Computed values

crystal	symmetry	system	experiment	theory	result
Ca2Pt4ZnSn3	C222	Al substituting for Sn (4-fold site), 1 in 9	-	PBEsol	lattice parameter along the a axis 5.912 angstrom; lattice constant b 5.937 angstrom; c-axis length 11.60 angstrom; average distance from the dopant site to its 4 nearest neighbors 2.504 angstrom
ZnY2GeN4	Fmm2	-	-	r2SCAN	lattice parameter along the a axis 7.042 angstrom; lattice constant b 7.044 angstrom; c-axis length 9.520 angstrom; density 5.230 g/cc; average nearest-neighbor distance 2.015 angstrom; average nearest-neighbor distance around Y (CN = 4) 2.228 angstrom
tetragonal Na2TlPO4	#121	-	-	r2SCAN	lattice parameter along the a axis 5.614 angstrom; c-axis length 7.344 angstrom
monoclinic TiPt3Si3Ge	#6	-	-	r2SCAN	lattice parameter along the a axis 5.543 angstrom; lattice constant b 3.614 angstrom; c-axis length 6.269 angstrom
TiMo3Ga2C2	P3m1	-	-	PBEsol	lattice parameter along the a axis 3.026 angstrom; c-axis length 13.11 angstrom
orthorhombic BaNCOI	#62	-	a = 8.545, b = 4.746, c = 11.601 Å (298 K, powder X-ray diffraction, on the paper's own axes)	HSE06	lattice parameter along the a axis 8.664 angstrom; lattice constant b 4.658 angstrom; c-axis length 11.96 angstrom; density 4.215 g/cc; average nearest-neighbor distance 1.997 angstrom; smallest interatomic separation 1.181 angstrom
orthorhombic TiRh2	#62	-	-	r2SCAN	lattice parameter along the a axis 5.280 angstrom; lattice constant b 4.133 angstrom; c-axis length 7.828 angstrom; density 9.862 g/cc; average nearest-neighbor distance 2.557 angstrom; smallest interatomic separation 2.554 angstrom
InP	P42/mnm	-	InP (F-43m): density = 4.8 g/cm³ (given as specific gravity)	HSE06	lattice parameter along the a axis 7.200 angstrom; c-axis length 4.179 angstrom; density 4.470 g/cc; average nearest-neighbor distance 2.536 angstrom; smallest interatomic separation 2.536 angstrom